Simulation summary

Calculations on the (100) surface of Cd2Hg3SeTe4 (space group Imm2) (4.6 Å film) with LAK yield an E_vac − E_VBM of 5.27 eV. Calculations on the (10-10) surface of wurtzite CuCl (space group P63mc) (6.6 Å film) with BLYP yield an E_vac − E_VBM of 5.04 eV. With DFT (r2SCAN), we obtain for a (0 1 0)-oriented surface of monoclinic NaOH (space group No. 11) (8.4 Å film) an E_vac − E_VBM of 4.47 eV. With HSE06@PBE, we obtain for a (0 0 1)-oriented surface of Al2Si2O7 (space group No. 15) (4.4 Å film) an E_vac − E_VBM of 7.67 eV. Calculations on a (1 1 1)-oriented surface of copper oxide (Cu2O) (space group No. 224) (12.2 Å film) with PBE0+D3(BJ) yield an E_vac − E_VBM of 5.75 eV. As measured, it has an ionisation energy of 5.54 eV (cuprite, simple cubic, (111) face, 300 K, photoemission with 6 eV laser light). With r²SCAN+rVV10, we obtain for a two-dimensional crystal of GeSb2SeTe3 (space group No. 160) (1 layer) (remark: doubtful) an E_vac − E_VBM of 5.36 eV. With HSE06@PBE, we obtain for a two-dimensional crystal of ordered GeS0.5Se0.5 (space group No. 26) (3 layers) (remark: doubtful) an E_vac − E_VBM of 4.72 eV. As measured, GeS0.5Se0.5 (alloy, Pnma) has an ionisation energy of 5.6 eV (XPS). Calculations on a sheet of 3R-MoS2 (space group R3m) (2 layers) with optB88-vdW (remark: doubtful) yield an E_vac − E_VBM of 5.63 eV. In experiments on MoS2 (2H monolayer, P63/mmc), the ionisation energy is 6.02 eV (monolayer, UPS). Calculations on a (1 1 0)-oriented surface of yttrium aluminum nitride (YAl2N3) (space group No. 36) (15.0 Å film) with DFT (PBE) yield an E_vac − E_VBM of 3.69 eV. With revPBE, we obtain for a (11-20)-oriented surface of ordered Si0.5Ge0.25Sn0.25 (space group No. 160) (8.2 Å film, hydrogen-capped) an E_vac − E_VBM of 4.56 eV. Calculations on a (0 1 0)-oriented surface of tantalum oxide (Ta2O5) (space group No. 65) (19.5 Å film) with RPBE yield an E_vac − E_VBM of 5.47 eV. Calculations on a (0001)-oriented surface of ordered Si0.5Sn0.5 (space group No. 187) (13.9 Å film, hydrogen-capped) with HSE06@PBE yield an E_vac − E_VBM of 4.61 eV. Calculations on the (11-20) surface of MgCdAsCl (space group P3m1) (4.4 Å film) with hybrid DFT (HSE06) yield an E_vac − E_VBM of 5.85 eV. Calculations on a (1 1 0)-oriented surface of GeSe2 (space group No. 122) (6.4 Å film) with DFT-LDA yield an E_vac − E_VBM of 5.92 eV. Calculations on a (1 1 0)-oriented surface of tantalum carbide (TaC) (space group No. 216) (6.7 Å film) with DFT-LDA yield an E_vac − E_VBM of 4.51 eV. With PBE0@PBE, we obtain for a two-dimensional crystal of In2Ga2SSe3 (space group No. 8) (1 layer) (remark: doubtful) an E_vac − E_VBM of 6.83 eV. Calculations on a (11-20)-oriented surface of CdZn4Se3Te2 (space group No. 160) (4.2 Å film) with optB88-vdW yield an E_vac − E_VBM of 5.70 eV. With DFT (PBEsol), we obtain for a (0 1 0)-oriented surface of ordered Sn0.5Si0.5O2 (space group No. 65) (6.4 Å film) an E_vac − E_VBM of 7.59 eV. Calculations on a (110) film of InP (about 8 Å thick, with Sb for the outermost P) with DFT (r2SCAN) yield an E_vac − E_VBM of 4.57 eV. With DFT (PBEsol), we obtain for the (100) surface of rutile SnO2 (space group P42/mnm) (4.8 Å film) an E_vac − E_VBM of 8.05 eV. Experimentally, SnO2 (rutile, P42/mnm) has an ionisation energy of 8.5 eV. Calculations on a (11-20)-oriented surface of GaBP2 (space group No. 156) (7.0 Å film) with PBE+D3(BJ) yield an E_vac − E_VBM of 5.15 eV. With SCAN, we obtain for a (0 0 1)-oriented surface of baddeleyite (ZrO2) (10.4 Å film) an E_vac − E_VBM of 7.35 eV. With DFT (PBEsol), we obtain for a (1 1 0)-oriented surface of indium antimonide (InSb) (13.8 Å film) an E_vac − E_VBM of 4.53 eV. Experimentally, it has an ionisation energy of 4.84 eV (single crystal, (110) face, 1x1 surface). Calculations on a two-dimensional crystal of BAs (space group No. 194) (2 layers) with HSE03 yield an E_vac − E_VBM of 5.18 eV. Calculations on a (1 1 0)-oriented surface of altaite (PbTe) (11.6 Å film) with DFT (PBE) yield an E_vac − E_VBM of 4.60 eV. Measurements on PbTe (Fm-3m) find an ionisation energy of 5 eV (photoemission threshold). With PBE0@PBE, we obtain for the (10-10) surface of wurtzite ZnO (space group P63mc) (5.7 Å film) an E_vac − E_VBM of 7.80 eV. Measurements on the (10-10) surface of ZnO (P63mc) find an ionisation energy of 7.82 eV ((10-10) face). With HSE06@PBE, we obtain for the (11-20) surface of SnSi5 (space group P3m1) (8.0 Å film, hydrogen-capped) an E_vac − E_VBM of 5.04 eV. With r²SCAN+D3(BJ), we obtain for a sheet of In2SbI (space group P63mc) (3 layers) (remark: doubtful) an E_vac − E_VBM of 3.82 eV. With r²SCAN+rVV10, we obtain for a (1 1 0)-oriented surface of B1 PbSe (11.0 Å film) an E_vac − E_VBM of 4.55 eV. With hybrid DFT (HSE06), we obtain for a two-dimensional crystal of TiMoTe2Se2 an E_vac − E_VBM of 5.42 eV. Calculations on a (1 0 0)-oriented surface of NbNO (space group No. 109) (3.9 Å film) with SCAN yield an E_vac − E_VBM of 7.08 eV. With PBEsol0, we obtain for a neutral missing chlorine atom (v(Cl)) in a sheet of Cu2WP2Cl2 (28-atom cell) (remark: doubtful) an E_vac − E_VBM of 5.59 eV.